Computed values

r²SCAN+U run on HgMnTe3O12 (P2, no. 3) finished: shear modulus G = 24 GPa, modulus of elasticity in tension = 66 GPa
DFT (r2SCAN) run on ScZr3C3Br2 (P2/m, no. 10) finished: shear modulus G = 34 GPa, modulus of elasticity in tension = 85 GPa
DFT (r2SCAN) run on B-Gd2O3 finished: shear modulus G = 62 GPa, modulus of elasticity in tension = 162 GPa [observed: shear modulus = 58.8 GPa (polycrystal, room-temperature moduli extrapolated linearly to zero porosity), Young's modulus = 150.3 GPa (polycrystal, room-temperature moduli extrapolated linearly to zero porosity)]
r²SCAN+D4 run on FrAl2SbTe2 (P-4m2, no. 115) finished: shear modulus G = 20 GPa, modulus of elasticity in tension = 49 GPa
DFT (r2SCAN) run on YMg3BeB27 (Cm, no. 8) finished: shear modulus G = 184 GPa, modulus of elasticity in tension = 414 GPa
DFT (r2SCAN) run on Tm6MgS8 (Fm-3m, no. 225) finished: shear modulus G = 59 GPa, modulus of elasticity in tension = 147 GPa
DFT (PBEsol) run on Ta6RhTe (Cmcm, no. 63) finished: shear modulus G = 39 GPa, modulus of elasticity in tension = 109 GPa
DFT (r2SCAN) run on A15 Nb3Pt (Pm-3n) finished: shear modulus G = 87 GPa, modulus of elasticity in tension = 231 GPa
DFT (r2SCAN) run on Zr15WN16 (Im-3m, no. 229) finished: shear modulus G = 159 GPa, modulus of elasticity in tension = 398 GPa
r²SCAN+rVV10 run on Mn3Pd2 (Cmcm) finished: shear modulus G = 57 GPa, modulus of elasticity in tension = 149 GPa
DFT (r2SCAN) run on YSc3O6 (Ia-3) finished: shear modulus G = 79 GPa, modulus of elasticity in tension = 207 GPa
DFT (r2SCAN) run on LaNb3O9 (Pna21, no. 33) finished: shear modulus G = 83 GPa, modulus of elasticity in tension = 215 GPa